## BInTaTi2 in P4/mmm
AM05 results
volume: 16 Å³/atom

## Al3In5P4Sb4 in R3m
r²SCAN+D4 results
volume: 28 Å³/atom

## Cu2ZnCl4 in P-42m
PET-OMAD-S (machine-learned potential) results
volume: 21 Å³/atom

## CdO in Pm-3n
PET-OMAD-S (machine-learned potential) results
volume: 20 Å³/atom
experiment: CdO (Fm-3m): volume = 12.94 Å³/atom (diffraction)